| Crystal | Space group | Case | Theory | Remark | Result | expt. |
|---|---|---|---|---|---|---|
| tellurium trioxide (TeO3) | R-3c | - | MS-B86bl | - | calculated minimum direct band gap 1.456 eV | - |
| LiO2Cl | Cmcm | - | HSE06+D3 | - | calculated minimum direct band gap 5.293 eV | - |
| potassium tin antimonide (KSnSb) | P3m1 | - | HSE06 | - | calculated minimum direct band gap 0.675 eV | - |
| Al4GaN2P3 | I-4m2 | -3.6% (001) biaxial strain | HLE17 | doubtful: the gap is so narrow that the bands may be crossed or inverted | calculated minimum direct band gap 0.192 eV | - |
| cesium calcium scandium fluoride (CsCaScF6) | P-6 | - | HSE06 | - | calculated minimum direct band gap 8.196 eV; G_VRH 24.23 GPa; Hill Young's modulus EH 65.25 GPa; elastic stiffness constant C11 78.40 GPa; elastic stiffness constant C12 53.14 GPa; elastic stiffness constant C13 62.19 GPa | - |
| ordered Mg0.5Cd0.5O | Pmmn | - | PBEsol | - | calculated minimum direct band gap 1.577 eV | - |
| barium zirconium lead oxide (Ba3Zr2PbO9) | P-3m1 | -0.75% (0001) biaxial strain | LAK | - | calculated minimum direct band gap 3.747 eV | - |
| rubidium lithium calcium selenide (RbLiCaSe2) | I-4m2 | - | DD-r²SCANH | - | calculated minimum direct band gap 4.772 eV | - |
| MgCdZnS3 | R3m | - | HSE06 | - | calculated minimum direct band gap 2.873 eV | - |
| ordered Ga0.25Al0.75N | P-4m2 | - | sX-LDA | - | calculated minimum direct band gap 4.310 eV | Ga0.25Al0.75N (alloy, wurtzite, P63mc): band gap 5.25 eV (film, 300 K, deep-UV photoluminescence) |
| InZnAsSe | R3m | - | r2SCAN | - | calculated minimum direct band gap 0.615 eV | - |
| Sr2CdO3 | Immm | - | GW (G₀W₀@r²SCAN) | - | calculated minimum direct band gap 3.599 eV | - |